- Ni$_{3}$Sb$_{2}$Te$_{2}$ (Cm): r2SCAN+rVV10, from the Fermi surface directionally averaged Drude plasma energy 4.31 eV
- YUB$_{8}$ (Cmmm): r²SCAN shear modulus of elasticity 169 GPa, Young's modulus (Y) 390 GPa
- BaCrTeO$_{6}$ (C2), (111) surface: r²SCAN (remark: may be polar) surface energy 0.68 J/m^2
- Mg$_{2}$CdS$_{3}$ (Cmc2$_{1}$), temperature: 600, bands: hse06, carriers: electrons, doping: 19: strained cells' stresses (r2SCAN+rVV10) longitudinal (P-wave) modulus fed into AMSET 86 GPa
- SnTeS (P2$_{1}$/c): r2SCAN+rVV10 net magnetic moment μ 0.00 μB per atom
- γ-TeO$_{2}$ (P2$_{1}$2$_{1}$2$_{1}$): r²SCAN high-frequency dielectric constant ε$_{∞}$ (r2SCAN) 4.56 [measured: TeO2 (alpha, tetragonal paratellurite, P41212): electronic permittivity 5.38 (single crystal, along c, 300 K, FT-IR reflectance)]
- PmMgIn2 (Fm-3m): r2SCAN+rVV10 V/N 25.2 Å3/atom
- TlSn$_{4}$S$_{8}$ (C2/m): r2SCAN+rVV10 plasma frequency along the a axis 2.74 eV, plasma frequency for light polarized along b 2.75 eV, c-axis plasma frequency 1.82 eV, plasma frequency maximized over polarization directions 2.75 eV
- Mo2OsB2 (Pnnm): r²SCAN bulk modulus B$_{0}$ 339 GPa
- In$_{5}$Se$_{8}$ (F-43m), (311) surface: r2SCAN+rVV10 surface energy 0.30 J/m^2
- KAuO$_{2}$ (Pmmm): r2SCAN+rVV10 net magnetic moment μ 0.00 μB per atom
- La3Mn4Sn4 (Immm), (121) surface: r²SCAN workfunction 3.57 eV
- In$_{3}$Te$_{2}$ (R-3m), start: PBEsol: G₀W₀@PBEsol G0W0/PBEsol hot-electron lifetime at 2 eV 10.1 fs, electron λ$_{inel}$ (2 eV, G₀W₀ on PBEsol) 8.9 nm, τ$_{h}$ at 2 eV (G₀W₀, PBEsol starting point) 6.9 fs, hole λ$_{inel}$ (2 eV, G₀W₀ on PBEsol) 4.0 nm, electron λ$_{inel}$ (5 eV, G₀W₀ on PBEsol) 2.0 nm
- La$_{3}$MgN (Pm-3m): Meep, on r2SCAN extinction ratio of the wire-grid polariser at a wavelength of 365 nm 13.0 dB, wire-grid transmittance T at λ = 365 nm 58 %
- ordered Ga$_{0.5}$Al$_{0.5}$O (R-3m), (0001) surface: r²SCAN (remark: may be polar) surface energy 1.87 J/m^2
- Cr$_{2}$AlB$_{2}$ (Cmmm), (041) surface: r²SCAN surface energy 2.28 J/m^2
- In$_{2}$GeTe (I-42d): r²SCAN D$_{calc}$ 5.45 g/cm³, energy above the convex hull of competing phases -9 meV/atom, energy of cohesion 2.99 eV per atom
- kesterite Ag$_{2}$ZnSnTe$_{4}$: r²SCAN D$_{calc}$ 5.87 g/cm³, energy above the convex hull of competing phases -11 meV/atom, energy of cohesion 2.71 eV per atom
- Sc$_{2}$Mg$_{2}$Zn (I4/mmm): r2SCAN+rVV10, with independent particles thin-film extinction coefficient (k) at λ = 248 nm 2.02, real part of the film's complex refractive index at 248 nm 1.58
- brownmillerite Ba$_{2}$In$_{2}$O$_{5}$, (010) surface: r²SCAN ionisation energy 5.41 eV
- arsenopyrite-type FeAsTe: derived from AMSET without the carriers' screening of phonons (r2SCAN's bands fitted to HSE06's, with spin-orbit coupling), and from the phonons' Boltzmann equation (r2SCAN+rVV10) ZT at optimal n-type doping (T = 300 K, calculated κ$_{L}$) 0.079
- ScZrBi (I4/mmm): GGA-PBEsol formation energy -0.56 eV per atom
- ZrAuGa (P-6m2): r2SCAN, from the optical spectrum free-carrier plasma frequency ω$_{p}$ 2.28 eV
- MgCd4S5 (I-4), temperature: 300, mass of: Mg, mass: 112.4: Boltzmann equation in the hybrid HSE06, with Mg's mass set to 112.4 relative coherence contribution to the lattice thermal conductivity at 300 K (BTE, HSE06, mass of one element modified) 0.87 %, HSE06-BTE ratio of four-phonon to total scattering for heat-conducting modes at T = 300 K, with the mass of one atomic species altered 24.1 %, κ$_{L}$-weighted median phonon MFP at 300 K (HSE06 BTE, one element's atomic mass modified) 255.5 nm, a-axis lattice thermal conductivity at 300 K (BTE, HSE06, atomic mass of one element modified) 16.32 W/mK, BTE-calculated LTC along the b axis at 300 K using the HSE06 hybrid functional with one element assigned a different mass 16.32 W/mK, lattice thermal conductivity along the c axis at 300 K (BTE, HSE06) with the atomic mass of one element altered 14.35 W/mK